Relaxed structures from a DFT study of Zn on Sb's site in Sb2S3 (Pnma)

They can include metastable forms and reference structures, such as a clean host or a free molecule. Learned potentials proposed many of the starting structures, and made any amorphous part.

A periodic cell (S72Sb47Zn, atomic moments summing to 0.5 μB), relaxed in r2SCAN+rVV10:
120
Lattice="0 11.4668 -11.2231 0 -11.4668 -11.2231 -11.522 0 -11.2231" pbc="T T T"
S -11.518 -0.556 -29.872
Zn -10.908 2.98 -29.183
Sb -9.598 -1.17 -28.107
S -11.374 1.593 -27.349
S -7.568 1.39 -27.082
S -11.515 -2.277 -26.333
S -7.686 -2.303 -26.329
Sb -9.534 2.55 -25.915
S -9.619 -5.242 -25.577
S -9.563 6.255 -25.559
S -9.591 0.472 -24.402
S -5.765 0.454 -24.246
Sb -9.596 -3.252 -24.022
Sb -5.758 -3.237 -24.048
S -7.694 3.399 -23.528
S -11.49 -8 -23.224
S -7.67 -4.35 -22.773
S -11.517 7.144 -22.808
S -7.668 7.177 -22.778
Sb -11.489 1.086 -22.71
Sb -7.693 1.118 -22.549
Sb -3.904 1.16 -22.37
Sb -9.62 4.491 -21.822
Sb -5.841 4.519 -21.711
S -5.763 -1.471 -21.419
S -1.905 -1.478 -21.421
S -9.591 -1.449 -21.432
S -9.597 9.966 -21.394
Sb -9.722 -6.971 -21.332
S -9.68 2.23 -20.863
S -5.83 2.23 -20.764
S -2.057 2.308 -20.716
S -9.931 -9.071 -20.083
Sb -7.681 -2.55 -20.146
Sb -3.843 -2.528 -20.105
Sb -7.674 8.882 -20.15
S -3.777 -6.273 -19.971
S -7.778 5.142 -20.029
S -3.987 5.239 -19.946
S -7.504 -6.283 -19.849
S -7.683 -0.528 -18.635
S -3.827 -0.479 -18.635
S -7.658 10.911 -18.632
Sb -7.806 3.126 -18.451
Sb -7.449 -8.34 -18.23
Sb -3.871 3.426 -18.203
S -1.087 4.523 -18.163
S -9.591 -3.453 -17.874
S -5.733 -3.416 -17.881
S -1.925 -3.403 -17.851
S -9.601 8.018 -17.873
S -5.755 7.984 -17.857
S -9.685 4.289 -17.222
S -6.012 4.278 -17.162
S -5.525 -7.165 -17.08
S -1.856 -7.16 -17.142
S -9.184 -7.125 -17.057
Sb -9.59 -1.191 -16.87
Sb -5.746 -1.162 -16.882
Sb -1.892 -1.137 -16.882
Sb -5.772 10.253 -16.875
Sb -11.508 -4.558 -16.12
Sb -7.685 -4.551 -16.068
Sb -3.853 -4.524 -16.08
Sb -0.004 -4.544 -16.085
Sb -7.687 6.908 -16.11
Sb -3.849 6.863 -16.118
S -7.82 1.408 -15.862
S -3.741 -10.073 -15.718
S -4.082 1.506 -15.705
S -11.514 -2.302 -15.096
S -7.672 -2.263 -15.096
S -3.834 -2.262 -15.093
S -3.833 9.114 -15.115
Sb -5.973 2.582 -14.564
Sb -5.691 -8.973 -14.471
Sb -9.668 2.471 -14.51
Sb -1.899 -8.964 -14.445
Sb -2.092 2.603 -14.364
S -5.76 6.218 -14.369
S -1.916 6.191 -14.385
S -5.742 -5.211 -14.323
S -1.919 -5.211 -14.337
S -1.883 0.457 -13.222
S -5.997 0.556 -12.973
S -1.842 -10.935 -12.877
S -9.665 0.521 -12.934
Sb -9.596 -3.189 -12.823
Sb -5.761 -3.18 -12.826
Sb -1.914 -3.208 -12.805
Sb -1.925 8.223 -12.837
S -3.814 3.355 -12.47
S -0.047 3.373 -12.438
S -3.893 -8.103 -12.293
S -7.937 3.495 -11.915
S -3.841 -4.279 -11.551
S -3.838 7.14 -11.567
S -0.006 -4.323 -11.525
Sb -7.761 1.101 -11.277
Sb -3.864 1.19 -11.228
Sb -0.165 -10.264 -11.016
Sb -2.047 -6.882 -10.51
Sb -1.933 4.55 -10.504
Sb -5.869 4.562 -10.429
S -5.759 -1.45 -10.192
S -1.929 -1.423 -10.209
S -1.941 2.228 -9.657
S -5.629 2.236 -9.595
Sb -3.83 -2.541 -8.945
Sb -0.001 -2.503 -8.927
Sb -0.002 8.872 -8.916
S -0.041 5.148 -8.813
S -0.416 -5.959 -8.62
S -3.835 -0.537 -7.393
S -0.004 -0.502 -7.387
Sb -3.725 3.202 -7.191
Sb -0.028 3.167 -7.221
S -1.903 -3.454 -6.63
Sb -1.921 -1.191 -5.641
S -0.009 1.395 -4.556

A periodic cell (S36Sb23Zn, charge -1), relaxed in r2SCAN+rVV10:
60
Lattice="0 0 -11.2231 0 -11.4668 0 -11.522 0 0" pbc="T T T"
Sb -11.52 -10.241 -11.181
Sb -3.768 -10.25 -11.139
Sb -5.793 -6.939 -10.452
Sb -1.925 -6.856 -10.465
Sb -9.678 -6.861 -10.33
S -9.613 -1.474 -10.187
S -5.796 -1.472 -10.18
S -1.95 -1.464 -10.183
S -5.737 -9.184 -9.458
S -1.918 -9.149 -9.495
S -9.864 -9.002 -9.117
Sb -7.707 -2.59 -8.932
Sb -3.862 -2.572 -8.924
Sb -0.021 -2.567 -8.924
S -0.102 -6.021 -8.802
S -3.798 -6.26 -8.681
S -7.646 -6.227 -8.645
S -7.693 -0.571 -7.401
S -3.85 -0.556 -7.402
S -0.005 -0.542 -7.405
Sb -3.745 -8.289 -7.165
Zn -11.324 -7.688 -7.233
Sb -7.656 -8.267 -7.137
S -1.911 -3.472 -6.652
S -9.608 -3.484 -6.635
S -5.754 -3.475 -6.641
S -1.769 -7.418 -5.935
S -5.662 -7.205 -5.862
S -9.509 -7.247 -5.84
Sb -9.611 -1.205 -5.661
Sb -1.92 -1.206 -5.671
Sb -5.778 -1.214 -5.648
Sb -7.71 -4.607 -4.898
Sb -3.863 -4.609 -4.886
Sb -0.012 -4.62 -4.873
S -7.693 -10.086 -4.567
S -11.493 -10.149 -4.531
S -3.861 -10.108 -4.472
S -7.681 -2.325 -3.914
S -3.847 -2.33 -3.915
S -0.007 -2.339 -3.904
Sb -1.877 -8.97 -3.357
Sb -9.618 -8.99 -3.328
Sb -5.783 -8.971 -3.253
S -9.592 -5.212 -3.126
S -5.751 -5.228 -3.121
S -1.919 -5.229 -3.122
S -9.57 -10.966 -1.723
S -5.824 -10.991 -1.708
S -1.874 -10.937 -1.693
Sb -9.568 -3.172 -1.623
Sb -5.74 -3.212 -1.602
Sb -1.914 -3.18 -1.636
S -3.882 -8.054 -1.029
S -11.476 -7.996 -0.961
S -7.714 -8.031 -0.914
S -11.5 -4.251 -0.386
S -7.659 -4.312 -0.35
S -3.812 -4.301 -0.337
Sb -7.643 -10.32 -0.033

A periodic cell (S36Sb23Zn, charge +1), relaxed in r2SCAN+rVV10 with forces of up to 0.12 eV/Å left:
60
Lattice="0 0 -11.2231 0 -11.4668 0 -11.522 0 0" pbc="T T T"
Sb -0.095 -10.257 -11.113
Sb -5.719 -6.91 -10.406
Sb -1.907 -6.781 -10.407
Sb -9.639 -6.725 -10.256
S -9.615 -1.465 -10.185
S -5.767 -1.449 -10.209
S -1.951 -1.442 -10.213
S -9.599 -9.104 -9.273
S -5.722 -9.149 -9.33
S -1.778 -9.045 -9.324
Sb -0.014 -2.571 -8.924
Sb -7.693 -2.537 -8.909
Sb -3.849 -2.525 -8.927
S -11.506 -6.023 -8.693
S -3.786 -6.231 -8.633
S -7.741 -6.26 -8.47
Zn -0.509 -7.875 -7.443
S -7.668 -0.491 -7.42
S -3.843 -0.51 -7.404
S -0.066 -0.548 -7.433
S -10.139 -9.106 -7.269
Sb -7.373 -8.446 -7.332
Sb -3.762 -8.284 -7.075
S -9.605 -3.364 -6.703
S -5.757 -3.407 -6.634
S -1.925 -3.441 -6.621
S -5.671 -7.202 -5.869
S -1.927 -7.22 -5.797
Sb -1.94 -1.161 -5.663
Sb -9.63 -1.106 -5.719
Sb -5.761 -1.153 -5.625
Sb -11.514 -4.536 -4.878
Sb -7.655 -4.531 -4.905
Sb -3.821 -4.524 -4.9
S -3.832 -10.031 -4.481
S -11.485 -9.918 -4.479
S -7.702 -9.911 -4.5
S -11.504 -2.276 -3.905
S -7.69 -2.272 -3.93
S -3.855 -2.264 -3.893
Sb -1.898 -8.8 -3.377
Sb -5.772 -8.831 -3.337
S -9.576 -5.227 -3.151
S -5.781 -5.189 -3.151
S -1.895 -5.153 -3.151
Sb -9.606 -8.903 -3.062
S -5.697 -10.935 -1.758
S -9.562 -10.966 -1.688
S -1.923 -10.861 -1.711
Sb -9.56 -3.231 -1.598
Sb -5.752 -3.213 -1.577
Sb -1.905 -3.139 -1.609
S -7.674 -8.082 -0.852
S -11.456 -8.002 -0.877
S -3.873 -7.957 -0.837
S -11.509 -4.276 -0.378
S -7.65 -4.345 -0.313
S -3.809 -4.303 -0.349
Sb -7.564 -10.41 -0.069
Sb -3.795 -10.3 -0.044

A periodic cell (S36Sb23Zn, charge +1), relaxed in HSE06:
60
Lattice="0 0 -11.2231 0 -11.4668 0 -11.522 0 0" pbc="T T T"
Sb -3.874 -10.241 -11.134
Sb -2.002 -6.831 -10.564
Sb -5.969 -6.874 -10.428
S -9.611 -1.497 -10.164
S -5.784 -1.436 -10.178
S -1.924 -1.425 -10.188
Sb -9.746 -7.06 -10.117
S -2.022 -9.148 -9.651
S -5.623 -9.164 -9.467
S -9.984 -9.122 -8.886
Sb -7.684 -2.535 -8.904
Sb -3.849 -2.462 -8.911
Sb -0.03 -2.516 -8.89
S -3.906 -6.234 -8.823
S -7.602 -6.298 -8.633
S -0.555 -6.063 -8.555
Sb -3.8 -8.3 -7.538
S -7.676 -0.57 -7.367
S -3.838 -0.5 -7.364
S -0.004 -0.541 -7.365
Sb -7.545 -8.354 -7.057
S -1.266 -7.092 -6.912
Zn -10.987 -8.566 -6.752
S -9.593 -3.447 -6.628
S -5.728 -3.429 -6.617
S -1.913 -3.388 -6.61
S -5.576 -7.282 -5.963
S -9.286 -7.18 -5.832
Sb -9.604 -1.205 -5.636
Sb -5.786 -1.207 -5.626
Sb -1.91 -1.164 -5.634
Sb -11.516 -4.531 -4.876
Sb -7.695 -4.542 -4.872
Sb -3.868 -4.533 -4.883
S -11.388 -9.881 -4.792
S -7.665 -10.089 -4.641
S -3.88 -9.975 -4.371
S -11.518 -2.305 -3.885
S -7.679 -2.296 -3.891
S -3.831 -2.317 -3.879
Sb -9.557 -8.861 -3.52
Sb -5.844 -8.882 -3.369
S -9.585 -5.201 -3.151
S -1.901 -5.241 -3.156
S -5.74 -5.193 -3.148
Sb -2.069 -8.868 -3.008
S -1.795 -10.956 -1.777
S -9.647 -10.922 -1.844
S -5.981 -10.848 -1.726
Sb -9.583 -3.273 -1.561
Sb -1.892 -3.28 -1.6
Sb -5.742 -3.229 -1.6
S -3.847 -8.125 -1.212
S -11.471 -8.018 -0.902
S -7.99 -7.999 -0.612
S -11.505 -4.35 -0.313
S -7.632 -4.337 -0.324
S -3.822 -4.293 -0.335
Sb -7.84 -10.428 -0.164
Sb -0.042 -10.309 -0.062

A periodic cell (S36Sb23Zn, net moment 1 μB), relaxed in HSE06:
60
Lattice="0 0 -11.2231 0 -11.4668 0 -11.522 0 0" pbc="T T T"
Sb -3.913 -10.251 -11.075
Sb -2.076 -6.87 -10.476
Sb -5.916 -6.94 -10.412
Sb -9.724 -7.049 -10.208
S -9.603 -1.497 -10.171
S -5.776 -1.457 -10.163
S -1.925 -1.452 -10.191
S -5.729 -9.265 -9.605
S -2.042 -9.194 -9.623
S -9.975 -9.096 -8.948
Sb -7.688 -2.553 -8.908
Sb -3.843 -2.505 -8.9
Sb -0.019 -2.528 -8.91
S -7.587 -6.319 -8.682
S -3.925 -6.311 -8.724
S -0.43 -5.996 -8.718
S -11.52 -0.554 -7.382
S -7.679 -0.578 -7.38
S -3.822 -0.524 -7.379
Sb -7.515 -8.316 -7.029
Sb -3.732 -8.134 -6.998
S -1.073 -6.924 -7.002
Zn -10.926 -8.51 -6.781
S -9.588 -3.445 -6.621
S -5.726 -3.433 -6.625
S -1.899 -3.407 -6.608
S -9.244 -7.136 -5.853
S -5.686 -7.164 -5.825
Sb -1.904 -1.166 -5.652
Sb -9.603 -1.193 -5.636
Sb -5.781 -1.201 -5.646
S -11.393 -9.867 -4.884
Sb -11.51 -4.522 -4.88
Sb -7.7 -4.541 -4.857
Sb -3.871 -4.541 -4.87
S -7.69 -10.095 -4.669
S -3.972 -10.011 -4.365
S -11.514 -2.287 -3.881
S -7.67 -2.281 -3.893
S -3.828 -2.31 -3.891
Sb -9.6 -8.936 -3.481
Sb -5.919 -8.964 -3.272
S -1.908 -5.235 -3.159
S -9.57 -5.188 -3.139
S -5.733 -5.184 -3.13
Sb -2.128 -8.89 -3.015
S -9.665 -10.921 -1.863
S -1.793 -10.986 -1.829
S -6.014 -10.95 -1.727
Sb -1.887 -3.27 -1.605
Sb -9.567 -3.241 -1.577
Sb -5.732 -3.219 -1.598
S -3.873 -8.175 -1.225
S -0.001 -8.019 -0.955
S -7.955 -7.998 -0.741
S -11.487 -4.331 -0.343
S -7.631 -4.314 -0.335
S -3.812 -4.29 -0.34
Sb -7.812 -10.383 -0.13
Sb -0.099 -10.295 -0.082

A periodic cell (S36Sb23Zn, charge -1), relaxed in HSE06:
60
Lattice="0 0 -11.2231 0 -11.4668 0 -11.522 0 0" pbc="T T T"
Sb -7.722 -10.292 -11.216
Sb -3.811 -10.287 -11.204
Sb -0.001 -10.259 -11.196
Sb -5.753 -6.977 -10.504
Sb -9.603 -6.924 -10.481
Sb -1.904 -6.923 -10.48
S -9.618 -1.472 -10.161
S -1.953 -1.474 -10.157
S -5.785 -1.482 -10.149
S -9.627 -9.164 -9.518
S -5.76 -9.175 -9.474
S -1.901 -9.168 -9.515
S -0.001 -6.164 -8.883
Sb -7.704 -2.561 -8.91
Sb -3.865 -2.564 -8.911
Sb -0.021 -2.551 -8.911
S -7.716 -6.282 -8.744
S -3.803 -6.279 -8.749
S -7.7 -0.578 -7.384
S -3.852 -0.581 -7.385
S -0.013 -0.563 -7.392
Sb -7.704 -8.247 -7.192
Sb -3.792 -8.242 -7.191
Zn -11.512 -7.286 -6.911
S -9.613 -3.447 -6.61
S -5.768 -3.448 -6.627
S -1.916 -3.448 -6.611
S -5.749 -7.205 -5.963
S -9.507 -7.249 -5.807
S -1.995 -7.232 -5.812
Sb -9.613 -1.186 -5.668
Sb -1.945 -1.187 -5.672
Sb -5.779 -1.216 -5.627
Sb -7.683 -4.571 -4.885
Sb -3.829 -4.571 -4.88
Sb -11.516 -4.529 -4.816
S -7.703 -10.088 -4.557
S -3.856 -10.09 -4.558
S -0.012 -10.097 -4.538
S -7.68 -2.313 -3.916
S -3.855 -2.311 -3.919
S -0.005 -2.286 -3.879
Sb -9.63 -9.012 -3.321
Sb -5.782 -9.046 -3.262
Sb -1.929 -9.022 -3.319
S -9.593 -5.162 -3.126
S -5.757 -5.2 -3.138
S -1.921 -5.16 -3.125
S -9.588 -10.96 -1.722
S -5.77 -10.985 -1.725
S -1.942 -10.962 -1.716
Sb -9.575 -3.165 -1.611
Sb -5.747 -3.223 -1.614
Sb -1.918 -3.164 -1.609
S -7.647 -8.07 -1.008
S -3.881 -8.07 -1.008
S -0.002 -8.057 -1.023
S -7.668 -4.282 -0.359
S -3.821 -4.281 -0.357
S -11.507 -4.229 -0.388

A periodic cell (S36Sb23Zn, charge +1), relaxed in DD-RSH-CAM:
60
Lattice="0 0 -11.2231 0 -11.4668 0 -11.522 0 0" pbc="T T T"
Sb -3.872 -10.256 -11.15
Sb -2.013 -6.849 -10.61
Sb -5.97 -6.892 -10.449
S -9.616 -1.491 -10.17
S -5.792 -1.437 -10.184
S -1.934 -1.425 -10.19
Sb -9.744 -7.047 -10.079
S -2.015 -9.149 -9.651
S -5.636 -9.172 -9.462
S -9.972 -9.141 -8.901
Sb -7.694 -2.536 -8.907
Sb -3.858 -2.468 -8.91
Sb -0.031 -2.51 -8.886
S -3.906 -6.225 -8.846
S -7.61 -6.311 -8.627
S -0.54 -6.058 -8.578
Sb -3.804 -8.289 -7.549
S -7.684 -0.564 -7.368
S -3.844 -0.503 -7.362
S -0.006 -0.531 -7.361
Sb -7.546 -8.359 -7.043
S -1.274 -7.062 -6.938
Zn -10.993 -8.56 -6.74
S -9.602 -3.44 -6.629
S -5.738 -3.432 -6.618
S -1.915 -3.396 -6.615
S -5.575 -7.273 -5.959
S -9.275 -7.186 -5.807
Sb -9.599 -1.2 -5.632
Sb -5.789 -1.202 -5.626
Sb -1.914 -1.168 -5.629
Sb -11.516 -4.527 -4.872
Sb -7.698 -4.545 -4.87
Sb -3.874 -4.535 -4.879
S -11.414 -9.885 -4.74
S -7.66 -10.084 -4.632
S -3.852 -9.963 -4.401
S -7.685 -2.293 -3.887
S -3.838 -2.31 -3.878
S -0.001 -2.296 -3.875
Sb -9.546 -8.87 -3.475
Sb -5.816 -8.868 -3.387
S -1.912 -5.244 -3.154
S -9.59 -5.206 -3.146
S -5.749 -5.198 -3.148
Sb -2.02 -8.879 -3.027
S -1.806 -10.97 -1.77
S -9.632 -10.925 -1.839
S -5.948 -10.843 -1.742
Sb -9.585 -3.271 -1.565
Sb -1.892 -3.281 -1.595
Sb -5.749 -3.233 -1.594
S -3.85 -8.117 -1.19
S -11.478 -8.026 -0.92
S -7.98 -7.996 -0.637
S -11.505 -4.352 -0.312
S -7.64 -4.335 -0.319
S -3.827 -4.298 -0.334
Sb -7.808 -10.419 -0.161
Sb -0.045 -10.313 -0.049

A periodic cell (S36Sb23Zn, net moment 1 μB), relaxed in DD-RSH-CAM with forces of up to 0.10 eV/Å left:
60
Lattice="0 0 -11.2231 0 -11.4668 0 -11.522 0 0" pbc="T T T"
Sb -3.907 -10.252 -11.081
Sb -2.067 -6.871 -10.502
Sb -5.928 -6.936 -10.427
Sb -9.718 -7.045 -10.206
S -9.602 -1.487 -10.173
S -5.779 -1.453 -10.164
S -1.922 -1.445 -10.191
S -5.726 -9.256 -9.606
S -2.04 -9.188 -9.619
S -9.967 -9.111 -8.975
Sb -7.689 -2.554 -8.909
Sb -3.841 -2.501 -8.901
Sb -0.016 -2.519 -8.91
S -7.601 -6.301 -8.684
S -3.918 -6.302 -8.738
S -0.411 -6.012 -8.71
S -7.679 -0.578 -7.377
S -11.519 -0.541 -7.378
S -3.826 -0.517 -7.379
Sb -7.526 -8.319 -7.034
Sb -3.712 -8.134 -7.018
S -1.105 -6.929 -7.005
Zn -10.959 -8.563 -6.788
S -9.588 -3.447 -6.623
S -5.725 -3.433 -6.628
S -1.897 -3.399 -6.609
S -9.275 -7.148 -5.856
S -5.684 -7.16 -5.843
Sb -9.603 -1.195 -5.631
Sb -5.776 -1.198 -5.643
Sb -1.908 -1.161 -5.644
Sb -11.51 -4.529 -4.885
Sb -7.697 -4.544 -4.865
Sb -3.866 -4.542 -4.878
S -11.432 -9.886 -4.832
S -7.692 -10.097 -4.659
S -3.955 -10.022 -4.37
S -11.517 -2.292 -3.884
S -7.672 -2.282 -3.893
S -3.826 -2.308 -3.893
Sb -9.612 -8.936 -3.456
Sb -5.896 -8.963 -3.277
S -1.904 -5.233 -3.159
S -9.572 -5.188 -3.14
S -5.732 -5.183 -3.132
Sb -2.099 -8.888 -3.031
S -1.8 -10.983 -1.824
S -9.659 -10.931 -1.845
S -6.008 -10.949 -1.72
Sb -1.887 -3.259 -1.604
Sb -9.565 -3.233 -1.574
Sb -5.733 -3.212 -1.597
S -3.872 -8.163 -1.214
S -0.003 -8.026 -0.971
S -7.956 -8 -0.735
S -11.485 -4.325 -0.337
S -7.63 -4.32 -0.332
S -3.81 -4.293 -0.338
Sb -7.799 -10.38 -0.104
Sb -0.099 -10.294 -0.071

A periodic cell (S36Sb23Zn, charge -1), relaxed in DD-RSH-CAM:
60
Lattice="0 0 -11.2231 0 -11.4668 0 -11.522 0 0" pbc="T T T"
Sb -7.724 -10.292 -11.213
Sb -3.81 -10.288 -11.201
Sb -0.001 -10.257 -11.194
Sb -5.753 -6.977 -10.506
Sb -9.601 -6.923 -10.486
Sb -1.905 -6.922 -10.485
S -9.618 -1.469 -10.164
S -5.787 -1.48 -10.152
S -1.954 -1.47 -10.159
S -9.629 -9.163 -9.514
S -5.76 -9.178 -9.475
S -1.898 -9.168 -9.511
S -0.002 -6.156 -8.892
Sb -7.705 -2.565 -8.91
Sb -3.866 -2.569 -8.911
Sb -0.021 -2.554 -8.912
S -7.716 -6.281 -8.742
S -3.804 -6.278 -8.747
S -7.702 -0.576 -7.387
S -3.851 -0.579 -7.386
S -0.012 -0.559 -7.395
Sb -7.697 -8.252 -7.19
Sb -3.798 -8.247 -7.188
Zn -11.511 -7.326 -6.914
S -9.613 -3.452 -6.61
S -5.768 -3.451 -6.629
S -1.915 -3.453 -6.611
S -5.749 -7.203 -5.958
S -9.484 -7.245 -5.792
S -2.018 -7.227 -5.797
Sb -9.613 -1.186 -5.669
Sb -1.943 -1.186 -5.673
Sb -5.781 -1.214 -5.629
Sb -7.682 -4.569 -4.884
Sb -3.83 -4.57 -4.881
Sb -11.515 -4.531 -4.816
S -7.703 -10.095 -4.559
S -3.857 -10.098 -4.561
S -0.01 -10.091 -4.549
S -7.68 -2.306 -3.915
S -3.855 -2.305 -3.919
S -0.006 -2.283 -3.879
Sb -9.628 -9.009 -3.32
Sb -5.783 -9.044 -3.265
Sb -1.931 -9.02 -3.321
S -9.593 -5.161 -3.124
S -5.756 -5.202 -3.134
S -1.92 -5.159 -3.123
S -9.589 -10.963 -1.723
S -5.77 -10.986 -1.723
S -1.94 -10.963 -1.717
Sb -9.573 -3.157 -1.611
Sb -5.747 -3.219 -1.613
Sb -1.918 -3.156 -1.608
S -7.645 -8.069 -1.011
S -3.882 -8.069 -1.012
S -0.002 -8.052 -1.026
S -7.668 -4.285 -0.355
S -3.82 -4.283 -0.353
S -11.505 -4.227 -0.386

A periodic cell (S36Sb23Zn, atomic moments summing to 0.5 μB), relaxed in r2SCAN+rVV10 with forces of up to 0.11 eV/Å left:
60
Lattice="0 0 -11.2231 0 -11.4668 0 -11.522 0 0" pbc="T T T"
Sb -3.912 -10.263 -11.091
Sb -2.066 -6.862 -10.49
Sb -5.909 -6.917 -10.422
Sb -9.733 -7.026 -10.2
S -9.602 -1.484 -10.19
S -5.777 -1.451 -10.181
S -1.926 -1.441 -10.21
S -5.736 -9.259 -9.587
S -2.03 -9.2 -9.609
S -9.978 -9.104 -8.939
Sb -7.686 -2.573 -8.914
Sb -3.843 -2.525 -8.905
Sb -0.014 -2.541 -8.915
S -7.606 -6.308 -8.666
S -3.918 -6.278 -8.704
S -0.408 -5.986 -8.673
S -7.679 -0.555 -7.403
S -3.825 -0.498 -7.399
S 0.001 -0.522 -7.404
Sb -7.528 -8.343 -7.014
Sb -3.704 -8.155 -7.006
S -1.098 -6.938 -6.974
Zn -10.962 -8.559 -6.785
S -9.588 -3.463 -6.635
S -5.727 -3.449 -6.636
S -1.899 -3.411 -6.617
S -9.287 -7.148 -5.853
S -5.677 -7.164 -5.821
Sb -5.777 -1.189 -5.653
Sb -9.603 -1.184 -5.645
Sb -1.903 -1.147 -5.649
S -11.416 -9.88 -4.878
Sb -7.699 -4.565 -4.855
Sb -3.861 -4.559 -4.866
Sb -11.512 -4.538 -4.872
S -7.701 -10.1 -4.675
S -3.963 -10.024 -4.389
S -11.514 -2.273 -3.873
S -7.674 -2.276 -3.887
S -3.826 -2.3 -3.882
Sb -9.611 -8.907 -3.466
Sb -5.902 -8.933 -3.287
Sb -2.096 -8.867 -3.052
S -1.906 -5.266 -3.137
S -9.576 -5.212 -3.118
S -5.732 -5.209 -3.109
S -9.657 -10.949 -1.876
S -1.807 -10.986 -1.839
S -5.999 -10.959 -1.746
Sb -9.571 -3.214 -1.572
Sb -5.735 -3.199 -1.589
Sb -1.883 -3.247 -1.6
S -3.873 -8.144 -1.23
S -0.012 -8.013 -0.985
S -7.947 -7.988 -0.75
S -11.485 -4.335 -0.322
S -7.635 -4.323 -0.319
S -3.806 -4.3 -0.325
Sb -7.798 -10.396 -0.111
Sb -0.083 -10.304 -0.074
